Calculated properties

formula; symmetry; theory; volume per atom [A^3/atom]; measured
beta-mercury sulfide; -; HSE06+D3; 24.9; volume = 25.05 Å³/atom (diffraction)
Ba8Ag7SnTe8F8; F222; r2SCAN+rVV10; 25.3; -
tetragonal Ir₅NiSc₂B₂; P4/mbm, No. 127; r2SCAN; 13.1; -
monoclinic Pd₉Ba₂Sb₃; C2/c, No. 15; PBEsol; 19.5; -
orthorhombic ThGeTe₄; Cmc2₁, No. 36; r2SCAN+rVV10; 33.7; -
AgMnF6; P-1; r2SCAN+U; 12.7; -
tetragonal Ga₁₂PdLa₂; P4/nbm, No. 125; r2SCAN; 19.6; volume = 19.34 Å³/atom (diffraction)
monoclinic BeHg₁₇Mg₁₈S₃₆; C2, No. 5; r2SCAN; 23.9; -
orthorhombic Rh₃NiY₄; Pmmm, No. 47; r2SCAN; 19.8; -
trigonal Ga₂Au₂Sb; P-3m1, No. 164; r2SCAN; 20.8; -
MgSn(BO3)2; R-3; r2SCAN+rVV10; 9.5; volume = 9.55 Å³/atom (diffraction)
rhombohedral GaZnPS; R3m, No. 160; r2SCAN; 20.0; -
monoclinic ZrIn₇Cu₁₆O₃₂; C2, No. 5; r2SCAN+U; 10.3; -
triclinic Pd₁₃S₂; P-1, No. 2; r2SCAN; 15.4; -
monoclinic Pb₃Ca₂O₈; C2/m, No. 12; r2SCAN; 15.3; -
tetragonal W₄Ta₃; I4/mmm, No. 139; r2SCAN; 16.7; -
tetragonal BeIrCa; P4/nmm, No. 129; r2SCAN+rVV10; 20.6; -
CaLa2PtO6; P21/c; r2SCAN+rVV10; 13.7; -
orthorhombic BeLaN; Cmcm, No. 63; optB86b-vdW; 16.2; -
Y4O4S3; Amm2; r2SCAN; 16.9; -
rhombohedral gallium(II) sulfide; R-3m, No. 166; r2SCAN+rVV10; 21.6; GaS (P63/mmc): volume = 21.57 Å³/atom (diffraction)
tetragonal SnCd₂Gd; P4/mmm, No. 123; r2SCAN; 24.1; -
Gd12TaNb3O28; C2/m; r2SCAN; 13.7; -
L12 InPt₃; Pm-3m, No. 221; r2SCAN; 16.2; volume = 15.86 Å³/atom (diffraction)